Zr2Nb4TaMoGe4 in I4mm
functional: N12
theoretical electronic band gap: 0.00 eV

InScBi in P4/nmm, constrained to the MgScBi lattice
functional: hybrid DFT (HSE06)
theoretical electronic band gap: 0.00 eV

ordered CdSe0.75Te0.25 in Cm, (100) plane strained biaxially by +2.4%, remaining dimensions unchanged
functional: DFT (LDA)
remark: doubtful: the gap is so narrow that the bands may be crossed or inverted
theoretical electronic band gap: 0.05 eV

Y2Mn2Ga2B in C2/m
functional: hybrid DFT (HSE06)
theoretical electronic band gap: 0.00 eV

Y2MoO6 in Ccce
functional: r2SCANh
theoretical electronic band gap: 3.36 eV

C6H5FN2 in P-1, P = 3 GPa
functional: HSE06+D3(BJ)
theoretical electronic band gap: 4.33 eV

Pt2Ni3CoAl6 in Amm2
functional: PBEsol+SOC
theoretical electronic band gap: 0.00 eV

RuAl2 in Fddd, +3.6% strain along the [010] axis, no transverse cell relaxation
functional: hybrid DFT (HSE06)
theoretical electronic band gap: 0.57 eV
lab value: unstrained RuAl2 (Fddd): band gap 0.3 eV (polycrystal, 95% dense, Arrhenius fit of resistivity above 500 K)

Sc2BiSbTe6 in Cm
functional: TASK
theoretical electronic band gap: 1.07 eV

Sc2Ge2O5 in P-3m1
functional: DFT (LDA)
theoretical electronic band gap: 0.97 eV

Na2VS2F in C2/m, +2.25% shear, axes [010] and [100]
functional: HISS
remark: doubtful
theoretical electronic band gap: 2.42 eV

BaYLiSe3 in P21/m
functional: LAK
theoretical electronic band gap: 2.01 eV

Sn5STe4 in R-3m, at 2 GPa
functional: DFT (PBEsol)
theoretical electronic band gap: 0.00 eV

C4H3Cl2NS in P21/c, P = 1.5 GPa
functional: MS2
theoretical electronic band gap: 3.26 eV

Cu2CdSnSeTe3 in Cm, uniaxial strain ε = -3% along [100]
functional: DFT (PBEsol)
theoretical electronic band gap: 0.00 eV

Ba2AgIn4Al3 in P-4m2
functional: HSEsol
theoretical electronic band gap: 0.00 eV

LiCa2RuO6 in I4/m, uniaxial strain ε = +0.8% along [110]
functional: r2SCAN+D3(BJ)-ATM
theoretical electronic band gap: 0.00 eV

strontium nitride chloride in Fd-3m
functional: hybrid DFT (HSE06)
theoretical electronic band gap: 2.35 eV

BaMnCO3F2 in P63/m, opposite spins on successive (0001) layers
functional: PBE0-1/3
theoretical electronic band gap: 7.57 eV

wolframite-type magnesium molybdate in P2/c
functional: DFT (PBEsol)
theoretical electronic band gap: 2.53 eV
lab value: MgMoO4 (C2/m): optical gap 4.97 eV (the energy at which the edge's Urbach tails converge, from 100 to 500 K, by optical absorption, on a single crystal)

TiCr2S6 in C2/m, +1.5% strain along the [010] axis, no transverse cell relaxation
functional: hybrid DFT (HSE06)
theoretical electronic band gap: 0.00 eV

Cs4K2SbP in P-6m2, uniaxial strain ε = -1% along [0001]
functional: hybrid DFT (HSE06)
theoretical electronic band gap: 0.70 eV

AgGe2Te3 in C2/c
functional: SCAN+rVV10
theoretical electronic band gap: 0.00 eV

CoAu2Ni3Si6 in P4mm
functional: DFT (PBEsol)
theoretical electronic band gap: 0.00 eV

GeSb6S10 in R-3m, P = 1 GPa
functional: r2SCAN+rVV10
theoretical electronic band gap: 0.45 eV

Ti5TaRu6 in Cmmm, -3% isotropic strain within the (100) plane
functional: DFT (r2SCAN)
theoretical electronic band gap: 0.00 eV

Bi3SbTe3 in P21/m, constrained to the Bi3SbSe3 lattice
functional: hybrid DFT (HSE06)
theoretical electronic band gap: 0.31 eV

P9Se4S2 in P-1
functional: AM05
theoretical electronic band gap: 0.00 eV

V5Zn2Al in I4/mmm
functional: hybrid DFT (HSE06)
theoretical electronic band gap: 0.00 eV

Zr2TiPtS8 in P2/m
functional: mBEEF
theoretical electronic band gap: 0.85 eV

SnVF5 in Immm, treated as non-magnetic
functional: GAM
theoretical electronic band gap: 0.00 eV

Tl2RhF6 in Fm-3m, uniaxial strain ε = -3% along [110]
functional: rev-vdW-DF2
remark: doubtful: the cells may differ in a second way, such as a distortion that only some of them made, so their differences needn't come from the stated change
theoretical electronic band gap: 0.00 eV